{"compound": "GeBi3SbS7", "space_group": "P3m1", "system": "-1% biaxial strain in the (0001) plane", "method": "WC", "electron effective mass m* [m_0]": 0.22}
{"compound": "AlB2InP4", "space_group": "Amm2, No. 38", "system": "-1% strain applied along the [001] axis", "method": "PBE", "electron effective mass m* [m_0]": 0.57}
{"compound": "HgS2Se2Zn3", "space_group": "P3m1, No. 156", "method": "PBEsol", "electron effective mass m* [m_0]": 0.08}
{"compound": "Ge2O8SiSn", "space_group": "C2/m, No. 12", "method": "r2SCAN", "electron effective mass m* [m_0]": 0.28}
{"compound": "Ba2WTeO8", "space_group": "I-4", "method": "PBEsol", "electron effective mass m* [m_0]": 0.93}
{"compound": "LaO9Ta3", "space_group": "C2/m, No. 12", "system": "+1.6% strain along the [001] axis, no transverse cell relaxation", "method": "PBEsol", "remark": "doubtful", "electron effective mass m* [m_0]": 0.46}
{"compound": "Mo2SSe2Te", "space_group": "P2_1/m, No. 11", "system": "(001) in-plane biaxial strain of +1.2%", "method": "PBE+D3(BJ)", "electron effective mass m* [m_0]": 0.67}
{"compound": "ordered Zr0.5Ti0.5O2", "space_group": "I4_1/amd, No. 141", "system": "+1.5% equibiaxial strain in (100), other strain components zero", "method": "LDA", "electron effective mass m* [m_0]": 1.23}
{"compound": "ordered Hf0.5Ti0.5Cl4", "space_group": "P2, No. 3", "method": "r2SCAN", "remark": "doubtful", "electron effective mass m* [m_0]": 5.27}
{"compound": "HgZnS2", "space_group": "P3m1", "system": "at 2 GPa", "method": "LDA", "electron effective mass m* [m_0]": 0.06}
{"compound": "O5SiZn3", "space_group": "R3m, No. 160", "method": "PBE", "electron effective mass m* [m_0]": 0.29}
{"compound": "IK2MnP", "space_group": "Ima2, No. 46", "method": "PBE", "remark": "not the ground state", "electron effective mass m* [m_0]": 1.18}
{"compound": "YNbO4", "space_group": "P-4m2", "system": "at 4 GPa", "method": "rVV10", "remark": "doubtful", "electron effective mass m* [m_0]": 0.62}
{"compound": "ordered GaSe0.5S0.5", "space_group": "P-6m2, No. 187", "system": "+2% strain applied along the [1-100] axis", "method": "GLLB-SC", "electron effective mass m* [m_0]": 0.19}
{"compound": "In3N8V3", "space_group": "Pm, No. 6", "system": "(001) in-plane biaxial strain of +2.4%", "method": "LDA", "electron effective mass m* [m_0]": 1.16}
{"compound": "Ba2O6SnTi", "space_group": "P4/mmm, No. 123", "system": "(001) in-plane biaxial strain of -1%", "method": "LDA", "electron effective mass m* [m_0]": 0.28}
{"compound": "InGaP2", "space_group": "P3m1", "system": "+4.5% biaxial strain in the (0001) plane", "method": "PBE", "remark": "doubtful: the gap is so narrow that the bands may be inverted", "electron effective mass m* [m_0]": 0.14, "measured": "InGaP2 (alloy, F-43m): electron mass 0.092 m_e (film, optically detected cyclotron resonance)"}
{"compound": "Ge2SSe", "space_group": "P4/nmm", "method": "r2SCAN+rVV10", "electron effective mass m* [m_0]": 0.14}
{"compound": "Gd3YNi4Sb4", "space_group": "P-43m", "system": "at 12 GPa", "method": "PBEsol", "electron effective mass m* [m_0]": 0.70}
{"compound": "Mo2S2SeTe", "space_group": "P3m1", "method": "r2SCAN+rVV10", "electron effective mass m* [m_0]": 0.67}
{"compound": "calcite-type indium(III) borate", "space_group": "R-3c, No. 167", "system": "(10-10) in-plane biaxial strain of -1.5%", "method": "PBEsol", "electron effective mass m* [m_0]": 0.44}
{"compound": "O6Pb2SnZr", "space_group": "P4mm, No. 99", "method": "rSCAN", "electron effective mass m* [m_0]": 0.35}
{"compound": "GeO6SnZn2", "space_group": "R3, No. 146", "method": "mBJ", "electron effective mass m* [m_0]": 0.31}
{"compound": "Al2LuO6Y", "space_group": "P-3m1, No. 164", "method": "LDA", "electron effective mass m* [m_0]": 0.38}
{"compound": "CuGaO2", "space_group": "R-3m", "system": "on the lattice of CuAlO2", "method": "WC", "electron effective mass m* [m_0]": 0.49}
{"compound": "ordered ZrS1.25Se0.75", "system": "nanosheet, biaxial in-plane strain ε = +3.2%", "method": "RPBE", "remark": "doubtful", "electron effective mass m* [m_0]": 0.53}
{"compound": "SnSi4C5", "space_group": "P3m1", "system": "+4.5% uniaxial strain along [11-20]", "method": "PBEsol", "electron effective mass m* [m_0]": 0.44}
{"compound": "AuNaO8Re2", "space_group": "I-4, No. 82", "system": "at p = 4.5 GPa", "method": "PBE", "electron effective mass m* [m_0]": 0.77}
{"compound": "Pb2ZrHfO6", "space_group": "Amm2", "method": "r2SCAN", "electron effective mass m* [m_0]": 0.33}
{"compound": "ordered AlAs0.25Sb0.75", "space_group": "R3m, No. 160", "method": "PBE", "electron effective mass m* [m_0]": 0.09}
{"compound": "GaIn2O6Y", "space_group": "R3, No. 146", "method": "r2SCAN", "electron effective mass m* [m_0]": 0.28}
{"compound": "thortveitite-type indium pyrosilicate", "method": "PBEsol", "electron effective mass m* [m_0]": 0.35}